DFT results

With MACE-MPA-0 (machine-learned potential), we obtain for LaBiAl2O6 in I-42m (remark: without LO-TO splitting) a highest optical phonon frequency at Γ of 711 1/cm. Calculations on PdInSn2 in P-3m1, #164 with PET-OMat-S (machine-learned potential) yield a second-order elastic constant C44 of 16.08 GPa, a Poisson's ratio (Voigt–Reuss–Hill average) of 0.392, a longitudinal sound speed in the polycrystalline material of 3.027 km/s, a polycrystalline transverse sound velocity of 1.276 km/s and an elastic Debye temperature θ_D of 147.1 K. With MS2, we obtain for In7AlAs8 in Pmm2 a calculated smallest valence-to-conduction band gap at the same k-point of 0.244 eV. Calculations on B2 rubidium iodide with GW (G0W0 from PBE) yield a calculated energy band gap of 5.6 eV. Measurements on RbI (rocksalt, Fm-3m) find a band gap of 6.1 eV. Calculations on NiRh4Al5 in P4/m, #83 with r2SCAN (remark: doubtful: it includes the strain energy of another functional's geometry) yield an E_form of -1.1 eV/atom. With PBEsol, we obtain for RuO2 in I41/amd a D(E) averaged from about 0.2 eV below to about 0.2 eV above E_F of 0.673 states/eV per atom and a relative energy (rutile phase = 0) of 210.9 meV per atom. Calculations on PbSiGe2 in F-43m, #216 with LDA (remark: doubtful: it includes the strain energy of another functional's geometry) yield a relative energy vs. P-4m2 ordering of 20.11 meV per atom. With LDA, we obtain for wurtzite zinc telluride a volume of 27 Å³ per atom. Experimentally, it has a volume of 27.59 Å³/atom (diffraction).